We ran HSE06 on TaB in Cmcm (+1.6% (001) biaxial strain) and found that its volume is 11.4 Å³/atom. When unstrained TaB (Cmcm) is measured, the volume is 11.21 Å³/atom (diffraction). We ran LDA on HfNb3Se6 in R-3 and found that its volume is 22.5 Å³/atom. We ran r2SCAN on Pb3CdTe4 in Pmmm (+2% (001) biaxial strain) and found that its volume is 34.1 Å³/atom. When InAlP2 in P-4m2 is calculated with revTPSS, the volume is 23.1 Å³/atom. When MgBiAsO4 in Cm is calculated with MACE-MPA-0 (machine-learned potential), the volume is 15.2 Å³/atom. We ran LDA on tetragonal SiS2 in I-42d and found that its volume is 20.7 Å³/atom. Measurements on it find a volume of 21.34 Å³/atom (diffraction). We ran PET-MAD-S 1.6 (machine-learned potential) on Rb2MgCl4 in I4/mmm and found that its volume is 28.9 Å³/atom. When Al4P3Sb in R3m (uniaxial [0001] strain of +2.4%) is calculated with PBEsol, the volume is 22.7 Å³/atom. We ran r2SCAN on Zr3PdAl3Ge2 in P-62m and found that its volume is 17.5 Å³/atom. We ran PET-OMat-S (machine-learned potential) on MgMnCo2 in P4/mmm (-0.75% (001) biaxial strain) and found that its volume is 12.5 Å³/atom. When NaAgAsCl6 in C2 is calculated with SevenNet-l3i5 (machine-learned potential), the volume is 26.6 Å³/atom. We ran PBEsol on ScTeH in P-6m2 and found that its volume is 16.0 Å³/atom. We ran HSE06 on Al3GaSe6 in Cm and found that its volume is 28.0 Å³/atom. When NbNiRhAl3 in I4/mmm is calculated with r2SCAN, the volume is 13.9 Å³/atom. We ran PBEsol on HgZnTe2 in P-4m2 (-3% (001) biaxial strain) and found that its volume is 30.4 Å³/atom. We ran MACE-MPA-0 (machine-learned potential) on HfZr2SiO8 in I-42m (under 5 GPa pressure) and found that its volume is 10.8 Å³/atom. When Cs4TlBr5 in I4 is calculated with PBEsol, the volume is 44.3 Å³/atom. When Rh2NiAl3 in P4/mmm is calculated with HSEsol, the volume is 12.4 Å³/atom. We ran r2SCAN on TaMo5 in Cmmm (at 10 GPa) and found that its volume is 15.4 Å³/atom. When Ba2ScRuO6 in Fm-3m is calculated with r2SCAN (remark: not the ground state), the volume is 13.5 Å³/atom. When ZrPdSn in F-43m (+2% (111) biaxial strain) is calculated with SCAN0, the volume is 21.5 Å³/atom. Experimentally, unstrained ZrPdSn (F-43m) has a volume of 21.05 Å³/atom (diffraction). We ran r2SCAN on Cd6S3SeTe2 in C2/m and found that its volume is 23.3 Å³/atom. We ran PET-OMat-S (machine-learned potential) on RbScGeBr2Cl4 in C2 and found that its volume is 34.2 Å³/atom. We ran PBEsol on MgAg2SiS4 in I-42m and found that its volume is 21.1 Å³/atom. When MoPt2-type VNi2 (-2.4% (001) biaxial strain) is calculated with PBEsol, the volume is 10.7 Å³/atom. As measured, unstrained VNi2 (Immm) has a volume of 11.57 Å³/atom (diffraction). When Hf3Si4C7 in R3m is calculated with r2SCAN, the volume is 12.7 Å³/atom. When Ga5N4Sb in I-4m2 is calculated with GFN1-xTB (tight binding), the volume is 15.4 Å³/atom. We ran r2SCAN+rVV10 on CdCu2SiSe4 in I-42m and found that its volume is 22.1 Å³/atom. We ran r2SCAN on Pb2Cd2S3Te in Cm and found that its volume is 25.7 Å³/atom. When ZrGa2 in P6/mmm is calculated with LDA, the volume is 16.8 Å³/atom. Experimentally, ZrGa2 (Cmmm) has a volume of 17.69 Å³/atom (diffraction). We ran r2SCAN+rVV10 on GeAs2Te4 in R-3m and found that its volume is 27.8 Å³/atom. We ran PBEsol on CsYS2 in R-3m and found that its volume is 28.0 Å³/atom.